| compound | symmetry | case | measured | functional | remark | maximum zone-center phonon frequency (no LO-TO splitting) [cm⁻¹] |
|---|---|---|---|---|---|---|
| Ti2MoRh | Fm-3m | - | - | PET-OMat-S (machine-learned potential) | without LO-TO splitting | 254 |
| BaSrTl4Se4 | P2/m | - | - | rVV10 | without LO-TO splitting | 142 |
| Sr3Mg3In2Ga | P-62m | - | - | PBEsol | without LO-TO splitting | 191 |
| TiSiO4 | F-43m | - | - | r2SCAN | without LO-TO splitting | 1094 |
| CTe2 | Cmce | at 1.5 GPa | - | rVV10 | without LO-TO splitting | 1011 |
| C2H4N2S2 | P2_1/c | at 4 GPa | - | r²SCAN+D3(BJ) | without LO-TO splitting | 3149 |
| Cd3Hg2S4Te | Imm2 | - | - | Stillinger-Weber (force field) | without LO-TO splitting | 374 |
| Ti7Pb4 | R-3m | - | - | MACE-MPA-0 (machine-learned potential) | without LO-TO splitting | 207 |
| Ga5PAs3Sb | Imm2 | - | - | GFN1-xTB (tight binding) | without LO-TO splitting | 306 |
| Cd4SSe2Te | R3m | - | - | PET-MAD-S 1.6 (machine-learned potential) | without LO-TO splitting | 266 |
| C28H20N2O4 | C2/c | at 1.5 GPa | - | HSE06+D3(BJ) | without LO-TO splitting | 3297 |
| GeC | P3m1 | at 5 GPa | - | GFN1-xTB (tight binding) | without LO-TO splitting | 710 |
| Rb3OsS4 | I4/mmm | - | - | MACE-MPA-0 (machine-learned potential) | doubtful: it relaxed to a cell whose proportions differ from the given one's by over 8%; without LO-TO splitting | 382 |
| Sr2PtAg | R3m | - | - | PET-MAD-S 1.6 (machine-learned potential) | without LO-TO splitting | 169 |
| Rh2NiAl4 | R-3m | - | - | PBEsol | without LO-TO splitting | 358 |
| Co2Pt4AuNi | P4mm | - | - | EAM (force field) | without LO-TO splitting | 241 |
| PbCd4Se5 | I4/mmm | - | - | PET-MAD-S 1.6 (machine-learned potential) | without LO-TO splitting | 173 |
| Co3NiCu2 | Amm2 | - | - | EAM (force field) | without LO-TO splitting | 307 |
| Ti2N2S | Cmc2_1 | +1% uniaxial strain along [001] | - | r2SCAN | without LO-TO splitting | 786 |
| C28H32ZnO9 | C2 | - | - | rVV10 | doubtful: the cell isn't fully relaxed; without LO-TO splitting | 3406 |
| UBi2O6 | P-3m1 | +3% biaxial strain in the (0001) plane | - | r2SCAN | without LO-TO splitting | 650 |
| GeNbF6 | Fm-3m | - | - | PET-MAD-S 1.6 (machine-learned potential) | without LO-TO splitting | 579 |
| BaSrCa2Se8 | P422 | - | - | SevenNet-l3i5 (machine-learned potential) | without LO-TO splitting | 208 |
| GaCuS2 | R-3m | - | GaCuS2 (chalcopyrite, I-42d): highest zone-centre phonon = 372 cm⁻¹ (Raman spectroscopy) | MACE-MPA-0+D3(BJ) (machine-learned potential) | without LO-TO splitting | 451 |
| Sc3Pt2Ag | P4/mmm | - | - | PBEsol | without LO-TO splitting | 282 |
| rock-salt SnAs | Fm-3m | - | - | MACE-MPA-0 (machine-learned potential) | without LO-TO splitting | 90 |
| In3Al3P2Sb3As | P1 | - | - | MACE-MPA-0 (machine-learned potential) | without LO-TO splitting | 360 |
| ScBi3V2O9 | C2/m | - | - | MACE-MPA-0 (machine-learned potential) | without LO-TO splitting | 638 |
| Sr2CPNIBr | Pm | - | - | MACE-MPA-0 (machine-learned potential) | without LO-TO splitting | 1915 |
| Fe9Co2Pt | P4/mmm | - | - | SevenNet-0 (machine-learned potential) | doubtful: it relaxed to a cell whose proportions differ from the given one's by over 8%; without LO-TO splitting | 271 |
| Pb3S2Br2 | C2/m | - | - | PBEsol | without LO-TO splitting | 233 |
| CO2 | R-3c | at 4 GPa | CO2 (alpha-CO2 (cubic), Pa-3): highest zone-centre phonon = 2344 cm⁻¹ (film, 65 K, infrared transmission spectroscopy) | BLYP+D3 | without LO-TO splitting | 2322 |